Calculations on Si4CGe3 [Pm] with GFN1-xTB (tight binding) yield a volume of 20.2 Å³/atom.

Calculations on PbSiAs2 [R3m] with MS2 yield a density of states within about 0.2 eV of the Fermi level of 0.434 states/eV per atom and a mean Fermi velocity of 6.874 10⁵ m/s.

Calculations on Hf2VCN2 [No. 156] with PET-OMAD-S (machine-learned potential) yield a bulk modulus of 249 GPa.

Calculations on VNbO4 [Cmmm] (on the lattice of TaNbO4) with revTPSS yield a computed band gap of 0.00 eV.

Calculations on W3Ge2Si4 [No. 8] (+2.25% biaxial strain in the (100) plane) with PET-OMat-S (machine-learned potential) yield an energy relative to the unstrained cell of 19.91 meV/atom and a mean in-plane stress, positive in tension of 9.500 GPa.

Calculations on ordered Sn0.25Ge0.25Si0.5O2 [No. 6] with SevenNet-l3i5 (machine-learned potential) yield a lowest optical phonon at the zone centre (negative if imaginary) of 147.7 cm⁻¹.

With DFT-PBE, we obtain for ordered Na0.5Li0.5Ta0.5Nb0.5O3 [No. 146] a volume of 11.7 Å³/atom.

With DFT-PBEsol, we obtain for cubic Cs2AgInCl6 (+2% uniaxial strain along [111]) a lattice constant a of 10.40 Å, a density of 4.137 g/cm³, a mean distance to the nearest neighbour of 2.771 Å, a shortest distance from Ag to its first shell of neighbours of 2.667 Å, a longest distance from Ag to its first shell of neighbours of 2.667 Å and a mean transverse strain of -0.667 %. Experiment gives unstrained Cs2AgInCl6 (Fm-3m) a = 10.469 Å (213 K, diffraction).

With DFT-PBE, we obtain for Al2O3 [No. 160] a computed smallest direct gap of 4.097 eV. In experiments on Al2O3 (R-3c), the band gap is 8.8 eV.

Calculations on ordered In0.5Ga0.5Sb [No. 156] with PET-OMat-S (machine-learned potential) yield an elastic constant C44 of 17.82 GPa.

Calculations on KNiS6I [No. 149] with MACE-MPA-0 (machine-learned potential) (remark: doubtful: it relaxed to a cell whose proportions differ from the given one's by over 8%) yield a volume of 31.7 Å³/atom.

With optB88-vdW, we obtain for a 2D sheet of Sn3S2Se4 (+0.8% biaxial strain in its plane) (remark: doubtful) an electron affinity of 5.46 eV.